DFT results

Calculations on TlGaAl3O8 in Cm, #8 with r²SCAN yield a crystallographic density D_x of 5.848 g/cm^3, a ⟨d_NN⟩ of 1.889 Å, an a of 10.43 Å, a lattice parameter b of 5.771 Å, a c lattice constant of 4.965 Å and a lattice parameter β (conventional cell) of 113.3 degrees.
Calculations on NiAs-type TiSe in P6_3/mmc, #194 with r²SCAN yield a lowest zone-center optical phonon frequency (negative if imaginary) of 170.4 1/cm.
With AK13, we obtain for MnGaNO in Pca2_1, #29 (at the lattice parameters of ZnGaNO) an onset energy of strong light absorption (abs. coeff. 10/μm) of 4.736 eV, a refractive index at 589 nm of 2.131, a refractive index at 193 nm of 2.386 and an imaginary part of the refractive index at 193 nm of 0.887.
Calculations on NbPt2Se6 in C2/m, #12 with HSE06+D3(BJ) (remark: doubtful: it includes the strain energy of another functional's geometry) yield an enthalpy of formation of -0.5 eV per atom.
Calculations on Li2MgBeN2 in R3m, #160 with r²SCAN yield a cell volume per atom of 9 Å3/atom.
Calculations on Sr2CoAl in R3m, #160 with GGA-PBEsol yield a lowest zone-center optical phonon frequency (negative if imaginary) of 71.38 1/cm.
With SevenNet-l3i5 (machine-learned potential), we obtain for Mg2Y3Al in P-3m1, #164 a lowest zone-center optical phonon frequency (negative if imaginary) of 79.26 1/cm.
With PBEsol+D3, we obtain for Ga5AlP4Sb2 in P3m1 a cell volume per atom of 23 Å3/atom.
In the lab, CoPt (P4/mmm) shows a formation enthalpy of -25 kJ/mol (thermochemical compilation). Calculations on CoPt in Amm2 with r²SCAN yield an enthalpy of formation of -0.1 eV per atom.
Calculations on NiPd4In in Cmmm, #65 (at 6 GPa) with r²SCAN yield a d_max from Pd to its first coordination shell of 2.797 Å and a change in cell volume of -3.266 %.
With HSE, we obtain for Sc6SeTe8 in P3m1 a calculated bandgap of 1.1 eV.
With TASK, we obtain for Zr3Pd2PtIn3 in P-62m, #189 (at the lattice parameters of Ti3Pd2PtIn3) (remark: doubtful) an average DOS within approximately ±0.2 eV of the Fermi level of 0.591 states/eV per atom.
Calculations on RuNiPtAl in F-43m, #216 with r²SCAN yield an average DOS within approximately ±0.2 eV of the Fermi level of 1.460 states/eV per atom and a Fermi velocity averaged over the Fermi surface of 1.591 10⁵ m/s.
Calculations on CdGa4Sb4Se in R3m, #160 (+1.6% biaxial strain in (0001), no Poisson relaxation) with HSE yield a calculated bandgap of 0.6 eV.
Calculations on La7YO12 in Pm, #6 (at 12 GPa) with GGA-PBEsol yield a cell volume per atom of 14 Å3/atom.
Calculations on CuTaF6 in P4_2/mcm, #132 (at the lattice parameters of NaTaF6) with PBEsol+U yield a calculated smallest valence-to-conduction band gap at the same k-point of 2.989 eV.
Calculations on Cu2ZnGeTe4 in Aem2, #39 with r²SCAN yield an enthalpy of formation of -0.2 eV per atom.
With r2SCAN+SOC, we obtain for Ti5WRu4 in P4/mmm, #123 (at the lattice parameters of V5WRu4) a calculated bandgap of 0.0 eV.
With GAM, we obtain for NiRh3Co4 in P4mm, #99 an average DOS within approximately ±0.2 eV of the Fermi level of 1.236 states/eV per atom, a spin polarization around the Fermi energy of -42.93 % and a highest spin moment of any atom of 1.927 μB.
Calculations on Zr3NbAl2C2 in P-6m2, #187 with MACE-MPA-0 (machine-learned potential) yield an enthalpy of formation of -0.7 eV per atom.
Experiment gives ErZn5 (P6/mmm) a volume of 17.54 Å³/atom (diffraction). Calculations on ErZn5 in P6/mmm with GGA-PBEsol yield a cell volume per atom of 16 Å3/atom.
With HSE, we obtain for Y2SeO6 in I-42m a calculated smallest valence-to-conduction band gap at the same k-point of 5.703 eV.
Calculations on Be4OsGe in F-43m, #216 (at the lattice parameters of Be4FeGe) with r²SCAN yield a bulk modulus B of 278 GPa.
Calculations on C4H12I4N2 in P-1, #2 (at 3 GPa) with r2SCAN+rVV10 (remark: doubtful) yield a conduction-band effective mass of 1.14 mₑ.